{"compound": "NbTiCaBaO6", "space_group": "P4mm, No. 99", "method": "DFT (PBE)", "calculated energy band gap [eV]": 0.0}
{"compound": "NiPtCo", "space_group": "I4mm, No. 107", "system": "(110) face, 9.3 Å thick", "method": "r2SCAN meta-GGA", "calculated energy band gap [eV]": 0.0}
{"compound": "InGaP2", "space_group": "Pmn21", "system": "(100) surface, 4.0 Å film", "method": "HSE06@PBE", "calculated energy band gap [eV]": 2.7, "observed": "InGaP2 (phase not stated): band gap = 1.83 eV (p-type)"}
{"compound": "BST50 (BaSrTi2O6)", "space_group": "Pmm2, No. 25", "method": "DFT (PBEsol)", "calculated energy band gap [eV]": 2.0, "observed": "BaSrTi2O6 (alloy, Pm-3m): band gap = 3.46 eV (film, optical absorption edge)"}
{"compound": "TiZr2HfO8", "space_group": "I-42m, No. 121", "method": "HSEsol", "calculated energy band gap [eV]": 5.0}
{"compound": "ZnBeO2", "space_group": "I-42d, No. 122", "system": "(110) face, 7.6 Å thick", "method": "DFT (PBEsol)", "calculated energy band gap [eV]": 2.5}
{"compound": "marcasite-type ruthenium diarsenide", "space_group": "Pnnm, No. 58", "method": "DFT (PBEsol)", "calculated energy band gap [eV]": 0.4, "observed": "optical gap = 0.8 eV (300 K, direct, approximate)"}
{"compound": "zinc-blende gallium arsenide", "space_group": "F-43m, No. 216", "system": "(110) face, 18.3 Å thick", "method": "GLLB-SC", "calculated energy band gap [eV]": 1.2, "observed": "bulk GaAs (F-43m): band gap = 1.4 eV (300 K)"}
{"compound": "beta-gallium selenide", "method": "r2SCAN+D3(BJ)", "calculated energy band gap [eV]": 1.3, "observed": "band gap = 2.0 eV"}
{"compound": "cobalt aluminide (CoAl)", "space_group": "C2/m, No. 12", "system": "(001) face, 7.8 Å thick", "method": "DFT (PBEsol)", "calculated energy band gap [eV]": 0.0, "observed": "bulk CoAl (Pm-3m): band gap = 0 eV (metallic, no gap)"}
{"compound": "germanane (germanium monohydride)", "space_group": "P-3m1, No. 164", "system": "free-standing 2D crystal, 1 monolayer", "method": "PBE0@PBE", "calculated energy band gap [eV]": 2.7}
{"compound": "silver diphosphide (AgP2)", "space_group": "P21/c, No. 14", "system": "(001) face, 10.7 Å thick", "method": "DFT (PBEsol)", "remark": "doubtful: the gap is so narrow that the bands may be crossed or inverted", "calculated energy band gap [eV]": 0.1}
{"compound": "tin monosulfide (SnS)", "space_group": "Pnma, No. 62", "system": "(110) face, 5.6 Å thick", "method": "WC", "calculated energy band gap [eV]": 0.9, "observed": "bulk SnS (orthorhombic layered, Pnma): band gap = 1.15 eV (80 K, optical absorption)"}
{"compound": "ordered W0.5Mo0.5Se2", "space_group": "Pmmn, No. 59", "method": "GLLB-SC", "calculated energy band gap [eV]": 1.4, "observed": "W0.5Mo0.5Se2 (monolayer, P63/mmc): optical gap = 1.57 eV (monolayer, 300 K, photoluminescence)"}
{"compound": "Li3Bi", "space_group": "Immm", "method": "HSE06@PBE", "calculated energy band gap [eV]": 0.8, "observed": "Li3Bi (Fm-3m): band gap = 0.7 eV (thermal gap)"}
{"compound": "ordered Al0.5Ga0.5As", "space_group": "P-4m2, No. 115", "system": "(100) face, 18.3 Å thick", "method": "HSE06@PBE", "calculated energy band gap [eV]": 1.6}
{"compound": "In8TeSeS6", "space_group": "Cm", "method": "HSE06@PBE", "calculated energy band gap [eV]": 1.8}
{"compound": "La2AlGaO6", "space_group": "R-3", "method": "DFT (PBEsol)", "calculated energy band gap [eV]": 4.3}
{"compound": "Sn2HfSe6", "space_group": "C2/m, No. 12", "method": "HSE06@PBE", "calculated energy band gap [eV]": 0.7}
{"compound": "Ga2Al2P2AsSb", "space_group": "Cm, No. 8", "method": "HSE06@PBE", "calculated energy band gap [eV]": 1.2}
{"compound": "FeNi3", "space_group": "Pmmn, No. 59", "system": "(100) face, 8.0 Å thick", "method": "r2SCAN meta-GGA", "calculated energy band gap [eV]": 0.0}
{"compound": "Bi4S3Se3", "space_group": "C2/m", "system": "sheet, 1 layer", "method": "HSE06@PBE", "calculated energy band gap [eV]": 1.5}
{"compound": "TiGeSi", "space_group": "F222, No. 22", "system": "(110) face, 4.2 Å thick", "method": "DFT (PBEsol)", "calculated energy band gap [eV]": 0.0}
{"compound": "InScO3", "space_group": "R3c, No. 161", "method": "r2SCAN meta-GGA", "calculated energy band gap [eV]": 3.5}
{"compound": "In5PAs2Sb2", "space_group": "R3m", "method": "DFT (PBE)", "calculated energy band gap [eV]": 0.0}
{"compound": "Zr2CN", "space_group": "P4/mmm, No. 123", "system": "(110) face, 7.0 Å thick", "method": "AM05", "calculated energy band gap [eV]": 0.0}
{"compound": "BiMgK", "system": "thin (100)-oriented layer, ≈7-Å-thick layer, indices in the ordered crystal's lattice basis", "method": "HSE06 hybrid DFT", "calculated energy band gap [eV]": 0.8}
{"compound": "CrSiTe3", "space_group": "R-3", "system": "sheet, 1 layer", "method": "HSE06 hybrid DFT", "calculated energy band gap [eV]": 1.0, "observed": "bulk CrSiTe3 (layered rhombohedral R-3): band gap = 0.4 eV (single crystal, 300 K, UV-visible absorption)"}
{"compound": "GeBi2Te4", "space_group": "R-3m", "method": "DFT-LDA", "calculated energy band gap [eV]": 0.5, "observed": "band gap = 0.19 eV (trigonal)"}
{"compound": "PbGeSe2", "space_group": "P21/m, No. 11", "method": "r2SCAN+rVV10", "calculated energy band gap [eV]": 0.3}
{"compound": "BaNCSCl", "space_group": "P21/m", "method": "GLLB-SC", "calculated energy band gap [eV]": 6.2}
{"compound": "magnesium telluride (MgTe)", "system": "thin (10-10)-oriented layer, about 12 Å thick, with selenium in place of the outermost tellurium", "method": "HSE06@PBE", "calculated energy band gap [eV]": 3.1}